Calculated properties

* PdMnSb [I-4m2, #119]: DFT-PBEsol (remark: not the ground state) average DOS within approximately ±0.4 eV of the Fermi level 0.469 states/eV per atom, largest single-site spin moment (m_max) 3.917 μ_B; vs measured: PdMnSb (F-43m): ordered moment = 3.95 μB (for Mn, XMCD sum rules)
* α-PbF2 [Pnma, #62]: GLLB-SC orientationally averaged effective hole mass (harmonic average) 2.229 m_0
* Co2Ag3Cu [P2/m, #10], under +0.75% shear between [100] and [010]: DFT-PBEsol net magnetic moment μ 0.56 μB/atom
* Hf3VCN3 [Amm2, #38]: WC calculated band-gap energy 0.00 eV
* In2Al2SbAs3 [R3m, #160]: DFT-PBEsol volume per atom 27.1 Å^3/atom
* Ge, 2D slab: revPBE+D3(BJ) average DOS within approximately ±0.2 eV of the Fermi level 0.177 states/eV per atom
* WMoSTe3 [P3m1, #156], under uniaxial strain of -1% in the [1-100] direction: rVV10 (remark: without LO-TO splitting) highest phonon wavenumber at q = 0 (without LO–TO splitting) 362 1/cm
* CoNiSi4 [R-3m], -1% biaxial strain in the (0001) plane: DFT-r2SCAN volume per atom 12.5 Å^3/atom
* Hg4SSe2Te [Cm, #8], in the Pb4SSe2Te lattice: DFT-PBEsol average DOS within approximately ±0.2 eV of the Fermi level 0.218 states/eV per atom
* InGaS2, 2D slab: DFT-PBE calculated smallest direct gap 2.208 eV
* rocksalt SnTe, (001) biaxial strain, ε = -1%: DFT (LDA) volume per atom 29.9 Å^3/atom; vs measured: unstrained SnTe (Fm-3m): volume = 31.55 Å³/atom (diffraction)
* hexagonal Na3Sb, (0001) biaxial strain, ε = -1.5%: DFT-r2SCAN electron band mass 0.12 m_0
* LiFeTiO4 [C2, #5]: DFT-PBE formation energy from the elements -2.20 eV per atom
* Cd2STe [P3m1], +3% biaxial strain in the (0001) plane: DFT (LDA) strain energy 13.07 meV per atom, ⟨σ_∥⟩ (tension positive) 2.346 GPa
* rhombohedral BaTiO3: DFT-HSE06 calculated band-gap energy 3.96 eV; vs measured: BaTiO3 (P4mm): band gap = 3.1 eV (single crystal)
* In4GaAlN6 [P3m1, #156]: RPBE electron band mass 0.07 m_0